{"formula": "trigonal SnGeC4", "sg": "P3m1", "xc": "LDA", "atomic volume [A^3/atom]": 11}
{"formula": "orthorhombic NiSi2", "sg": "Cmce", "xc": "PET-OMat-S (machine-learned potential)", "atomic volume [A^3/atom]": 13, "lab value": "NiSi2 (Fm-3m): volume 13.17 Å³/atom (diffraction)"}
{"formula": "Au2SbCuIn2", "sg": "P-4m2", "xc": "r2SCAN-L", "atomic volume [A^3/atom]": 23}
{"formula": "orthorhombic CaCu2GeS4", "sg": "I222", "xc": "r2SCAN", "atomic volume [A^3/atom]": 20}
{"formula": "tetragonal MgZnO2", "sg": "I41/amd", "case": "at p = 5 GPa", "xc": "r2SCAN", "atomic volume [A^3/atom]": 9}
{"formula": "monoclinic Mo3WO12", "sg": "Cm", "case": "(001)-plane biaxial strain: +2.4%", "xc": "r2SCAN+SOC", "atomic volume [A^3/atom]": 14}
{"formula": "NaPd3B", "sg": "P6/mmm", "xc": "HSE06", "atomic volume [A^3/atom]": 15}
{"formula": "trigonal RbAg3Te2", "sg": "P-3m1", "xc": "rMS-RPBEl", "atomic volume [A^3/atom]": 41, "lab value": "RbAg3Te2 (C2/m): volume 28.47 Å³/atom (diffraction)"}
{"formula": "orthorhombic ZnGeN2", "sg": "Pna21", "xc": "MACE-MPA-0 (machine-learned potential)", "atomic volume [A^3/atom]": 12, "lab value": "volume 11.40 Å³/atom (diffraction)"}
{"formula": "tetragonal WPd3", "sg": "I4/mmm", "case": "uniaxial strain ε = -1% along [110]", "xc": "EAM (force field)", "atomic volume [A^3/atom]": 16}
{"formula": "trigonal Hg3Mg3S5Te", "sg": "P3m1", "xc": "MACE-MPA-0 (machine-learned potential)", "atomic volume [A^3/atom]": 27}
{"formula": "TiO2", "sg": "C2/m", "xc": "rigid-ion Morse (force field)", "atomic volume [A^3/atom]": 12, "lab value": "TiO2 (P42/mnm): volume 10.41 Å³/atom (diffraction)"}
{"formula": "monoclinic Y2Sc2SeS3", "sg": "Pm", "xc": "r2SCAN", "atomic volume [A^3/atom]": 20}
{"formula": "rhombohedral Tl2Ga2SSe3", "sg": "R3m", "xc": "rVV10", "atomic volume [A^3/atom]": 28}
{"formula": "trigonal CoNi2In2", "sg": "P3m1", "xc": "optPBE-vdW", "atomic volume [A^3/atom]": 16}
{"formula": "trigonal Sn2PtSSe5", "sg": "P3m1", "case": "at p = 4 GPa", "xc": "rVV10", "atomic volume [A^3/atom]": 23}
{"formula": "orthorhombic PbSiGe2", "sg": "Pmm2", "xc": "r2SCAN", "atomic volume [A^3/atom]": 26}
{"formula": "MoSSe", "sg": "Pmn21", "xc": "rVV10", "atomic volume [A^3/atom]": 20}
{"formula": "HfNiGa", "sg": "I4mm", "xc": "MACE-MPA-0 (machine-learned potential)", "atomic volume [A^3/atom]": 16}
{"formula": "Ti2Ir3Al", "sg": "P4/mmm", "xc": "PET-OMat-S (machine-learned potential)", "atomic volume [A^3/atom]": 15}
{"formula": "rhombohedral BaGeTe2", "sg": "R-3m", "xc": "PET-MAD-S 1.6 (machine-learned potential)", "atomic volume [A^3/atom]": 35}
{"formula": "monoclinic CuCdI3", "sg": "C2/m", "xc": "HSE06+D3(BJ)", "atomic volume [A^3/atom]": 31}
{"formula": "rhombohedral KScSeTe", "sg": "R3m", "xc": "r2SCAN", "atomic volume [A^3/atom]": 29}
{"formula": "Sn2ZnN", "sg": "P63/mmc", "xc": "HSE06", "atomic volume [A^3/atom]": 18}